{"formula": "ZrTiO4", "sg": "P-4m2", "xc": "rSCAN", "cell volume per atom [A^3/atom]": 11}
{"formula": "CdCl2-type NiCl2", "sg": "R-3m", "case": "-1% biaxial strain in the (0001) plane", "observed": "unstrained NiCl2 (R-3m): volume = 20.31 Å³/atom (diffraction)", "xc": "rev-vdW-DF2", "cell volume per atom [A^3/atom]": 19}
{"formula": "PbGe7", "sg": "Pmm2, no. 25", "xc": "PET-OMat-S (machine-learned potential)", "cell volume per atom [A^3/atom]": 26}
{"formula": "Sn", "sg": "Ia-3", "case": "at 2.5 GPa", "observed": "Sn (I41/amd) at ambient pressure: volume = 27.06 Å³/atom (298 K, diffraction)", "xc": "GGA-PBE", "cell volume per atom [A^3/atom]": 31}
{"formula": "Ga5BN4As2", "sg": "P3m1, no. 156", "xc": "GGA-PBEsol", "cell volume per atom [A^3/atom]": 13}
{"formula": "A-type scandia", "observed": "Sc2O3 (Ia-3): volume = 11.92 Å³/atom (diffraction)", "xc": "SevenNet-l3i5 (machine-learned potential)", "cell volume per atom [A^3/atom]": 11}
{"formula": "InGa7P5As3", "sg": "Cm, no. 8", "case": "+1% uniaxial strain along [010]", "xc": "MACE-MPA-0 (machine-learned potential)", "cell volume per atom [A^3/atom]": 23}
{"formula": "Cd6Se5Te", "sg": "Cm, no. 8", "xc": "bond-order (force field)", "cell volume per atom [A^3/atom]": 29}
{"formula": "Cr3MnSi4", "sg": "R3", "case": "+0.8% biaxial strain in the (0001) plane", "xc": "LDA", "cell volume per atom [A^3/atom]": 11}
{"formula": "W3Mo5", "sg": "Cmm2, no. 35", "xc": "EAM (force field)", "cell volume per atom [A^3/atom]": 16}
{"formula": "W4Mo", "sg": "R-3m", "case": "+1% biaxial strain in the (0001) plane", "xc": "EAM (force field)", "cell volume per atom [A^3/atom]": 16}
{"formula": "HfWO4", "sg": "P21, no. 4", "xc": "PET-OMat-S (machine-learned potential)", "remark": "doubtful: it relaxed to a cell whose proportions differ from the given one's by over 8%", "cell volume per atom [A^3/atom]": 12}
{"formula": "TiSi (titanium monosilicide)", "sg": "Cmmm, no. 65", "case": "+0.8% biaxial strain in the (010) plane", "xc": "GGA-PBE", "cell volume per atom [A^3/atom]": 15}
{"formula": "cubic perovskite cesium calcium fluoride", "sg": "Pm-3m, no. 221", "xc": "GGA-PBEsol", "cell volume per atom [A^3/atom]": 18}
{"formula": "Sr2ZrSnO6", "sg": "Fm-3m", "xc": "GGA-PBEsol", "cell volume per atom [A^3/atom]": 14}
{"formula": "rutile SnO2", "sg": "P42/mnm", "case": "+1.2% biaxial strain in the (001) plane", "observed": "unstrained SnO2 (P42/mnm): volume = 11.92 Å³/atom (diffraction)", "xc": "rigid-ion Morse (force field)", "cell volume per atom [A^3/atom]": 12}
{"formula": "HfZr3Se8", "sg": "Amm2", "xc": "GGA-PBEsol", "cell volume per atom [A^3/atom]": 23}
{"formula": "Ga3AsSb2", "sg": "P3m1, no. 156", "case": "+1% biaxial strain in the (0001) plane", "xc": "PBE+D3", "cell volume per atom [A^3/atom]": 28}
{"formula": "In2Ga2SeTe3", "sg": "Fmm2, no. 42", "xc": "GGA-PBEsol", "cell volume per atom [A^3/atom]": 27}
{"formula": "AuInSn3", "sg": "Cc, no. 9", "xc": "GGA-PBE", "cell volume per atom [A^3/atom]": 26}
{"formula": "ZrSeTe", "sg": "P-6m2, no. 187", "xc": "PBE+D3(BJ)", "cell volume per atom [A^3/atom]": 27}
{"formula": "KNO3", "sg": "R3m", "case": "+1% uniaxial strain along [1-100]", "observed": "unstrained KNO3 (R3m): volume = 15.04 Å³/atom (123 K, diffraction)", "xc": "PET-OMAD-S+D3(BJ) (machine-learned potential)", "cell volume per atom [A^3/atom]": 14}
{"formula": "LuTlTe2", "sg": "I4/mcm, no. 140", "xc": "r²SCAN", "cell volume per atom [A^3/atom]": 36}
{"formula": "Sc4AlN5", "sg": "R-3m", "case": "-2.4% biaxial strain in the (0001) plane", "xc": "GGA-PBEsol", "cell volume per atom [A^3/atom]": 10}
{"formula": "ScAlN2", "sg": "R-3m, no. 166", "case": "+1% uniaxial strain along [11-20]", "xc": "optB88-vdW", "cell volume per atom [A^3/atom]": 10}
{"formula": "zinc-blende GaN", "sg": "F-43m", "case": "+1.6% biaxial strain in the (001) plane", "observed": "unstrained GaN (P63mc): volume = 11.52 Å³/atom (diffraction)", "xc": "MACE-MPA-0 (machine-learned potential)", "cell volume per atom [A^3/atom]": 12}
{"formula": "YNi2B2C (yttrium nickel borocarbide)", "sg": "I4/mmm, no. 139", "case": "+1% biaxial strain in the (001) plane", "xc": "vdW-DF-cx", "cell volume per atom [A^3/atom]": 11}
{"formula": "W3MoS8", "sg": "Imm2, no. 44", "case": "+2% uniaxial strain along [100]", "xc": "MACE-MPA-0+D3(BJ) (machine-learned potential)", "cell volume per atom [A^3/atom]": 18}
{"formula": "6H-zinc sulphide", "sg": "P63mc, no. 186", "case": "-1.5% uniaxial strain along [0001]", "observed": "unstrained ZnS (16-layer polytype, P63mc): volume = 19.78 Å³/atom (diffraction)", "xc": "Stillinger-Weber (force field)", "cell volume per atom [A^3/atom]": 20}
{"formula": "CdHgAsBr", "sg": "P3m1, no. 156", "xc": "PBE+D3(BJ)", "cell volume per atom [A^3/atom]": 32}
{"formula": "HgZnS2", "sg": "Cm, no. 8", "case": "-0.8% biaxial strain in the (001) plane", "xc": "PET-MAD-S 1.6+D3(BJ) (machine-learned potential)", "cell volume per atom [A^3/atom]": 22}
{"formula": "ZnTe (zinc telluride)", "sg": "F-43m, no. 216", "case": "at 1 GPa", "observed": "ZnTe (F-43m) at ambient pressure: volume = 28.22 Å³/atom (diffraction)", "xc": "GGA-PBE", "cell volume per atom [A^3/atom]": 29}